Simulation summary

[r²SCAN] Na2GeS3 (P21/c): density = 2.53 g/cm3, energy relative to the most stable decomposition products = -10 meV per atom, cohesive energy = 3.48 eV/atom; vs expt.: density 2.6 g/cm³ (monoclinic, calculated from lattice parameters, X-ray)
[r2SCAN+rVV10] Ti2Sn3 (Cmce): density = 7.25 g/cm3, energy relative to the most stable decomposition products = -29 meV per atom, cohesive energy = 4.40 eV/atom, DOS at E_F = 0.39 per eV per atom
[GGA-PBEsol] SrSb3O6 (R-3): density = 6.17 g/cm3, energy relative to the most stable decomposition products = 201 meV per atom, DOS at E_F = 0.26 per eV per atom
[r2SCAN+rVV10] PbSi3 (P-4m2): K_0 = 71 GPa
[r2SCAN+rVV10] Sc4GeTe3 (Pm-3m): cell volume per atom = 24.0 Å³/atom
[r²SCAN] BeCdSn2As4 (I-4), (213) surface plane: surface energy per unit area = 0.72 J m⁻²
[r2SCAN+rVV10] diarsenic pentasulfide (P2_1/c): cell volume per atom = 25.0 Å³/atom
[HSE06] Ba3Lu2O6 (I4/mmm): calculated smallest direct gap = 3.87 eV, calculated band gap with SOC = 3.87 eV
[r²SCAN] Nb4Ni3 (P6/mmm): Fermi velocity (RMS average) = 3.75 10⁵ m/s, a-axis plasma frequency = 3.32 eV, plasma frequency ω_p along b = 3.32 eV, ω_p (E ∥ c) = 6.02 eV
[Boltzmann equation in r2SCAN+rVV10, with Te's mass set to 79] MgZn2Te3 (Imm2), temperature: 300, mass of: Te, mass: 79.0: share of κ_lat due to interband phonon tunnelling at 300 K (r2SCAN, Boltzmann equation, mass substitution on one element) = 0.84 %, four-phonon contribution to the total scattering rate of heat-carrying phonons at 300 K with one element's mass modified (BTE, r2SCAN) = 16.0 %, phonon mean free path at 50% cumulative lattice thermal conductivity at 300 K (BTE, r2SCAN, one element's mass changed) = 212.1 nm, κ_L along a at 300 K (BTE, r2SCAN, one element's mass modified) = 11.29 W/mK, r2SCAN lattice thermal conductivity κ_lat in the b direction at 300 K from the Boltzmann transport equation with one element's mass altered = 10.18 W/mK, c-axis lattice thermal conductivity at 300 K from the Boltzmann transport equation in r2SCAN with the atomic mass of one element altered = 10.12 W/mK
[r²SCAN] SrMo2O4(AsO4)2 (P2_1/c): formation enthalpy = -1.98 eV/atom
[rev-vdW-DF2] SrCaAl2Si2N6 (P1): density = 3.68 g/cm3, energy relative to the most stable decomposition products = 9 meV per atom
[r²SCAN] Ba3SnO5 (I4/mcm): shear modulus = 36 GPa, Young's modulus = 91 GPa
[r²SCAN] RhSb2 (P21/c), (100) surface: work function Φ = 4.77 eV
[r2SCAN+U] SrCu3Mn4O12 (Im-3): formation enthalpy = -1.71 eV/atom
[r2SCAN+rVV10] MoPd2 (Immm), (015) surface plane: work function Φ = 4.90 eV
[r2SCAN+rVV10] TiSnO4 (I41md): shear modulus = 102 GPa, Young's modulus = 267 GPa
[r²SCAN] Cu2ZnGeTe2S2 (C2), (111) surface plane (remark: may be polar): surface energy per unit area = 0.43 J m⁻²
[r2SCAN+D4] rhombohedral arsenic(III) telluride: K_0 = 31 GPa; vs expt.: bulk modulus 37 GPa (295 K, synchrotron powder XRD in a diamond anvil cell)
[r2SCAN+rVV10] selenium(VI) fluoride (R-3): total magnetic moment per atom = 0.00 μB per atom
[full matrix elements in PBEsol, on HSE06's bands] Mg2VN3 (Cmc21): hole mobility μ_h (full matrix elements) = 22 cm²/(V s)
[phonons at Γ and the response to a field (r2SCAN)] Sc4SeS5 (C2/m): low-frequency dielectric constant used as input to AMSET = 19.0, effective polar optical phonon energy = 43 meV
[r²SCAN] defect chalcopyrite cadmium gallium sulfide: high-frequency dielectric constant ε_∞ (r2SCAN) = 5.36; vs expt.: electronic permittivity 6.2 (along c, 300 K)
[r2SCAN, for the best-conducting or the mean polarisation] Li2AgIn (F-43m): E_pl of the lowest plasmon mode (best-conducting or average polarization) = 2.93 eV
[HSE06] Cu2ZnSiTeSe3 (Cm): calculated smallest direct gap = 1.37 eV, calculated band gap with SOC = 1.29 eV, density = 5.33 g/cm3, energy relative to the most stable decomposition products = 17 meV per atom
[r²SCAN] zircon-type ScPO4 (I41/amd), (100) surface: ionization energy = 7.93 eV
[r²SCAN] LiLa2Ni4Ge3 (P-4m2): e-ph-limited resistivity at 300 K, minimised over current direction = 56.09 μΩ-cm
[r²SCAN] stannite Cu2CdSiTe4 (I-42m): minimum optical phonon frequency at q = 0 = 45 cm-1, highest zone-centre vibrational wavenumber excluding the longitudinal-optical (LO) shift = 350 cm-1
[Meep, on r2SCAN] Nb6Mo5Ru (Immm): contrast for dense lines and spaces on the mask = 90.7 %, mask ΔBF between two pitches = 13.9 nm
[r²SCAN] AgZnInSe3 (Cm): cell volume per atom = 26.2 Å³/atom
[DD-RSH-CAM with spin-orbit coupling] Na4WO5 (P-1): calculated bandgap = 6.98 eV
[an optimally tuned hybrid (PBE-based, with a spin-orbit correction)] silver gallium ditelluride (I-42d): calculated optimally tuned hybrid-functional separation between the lowest direct gap and the fundamental gap = 0.00 eV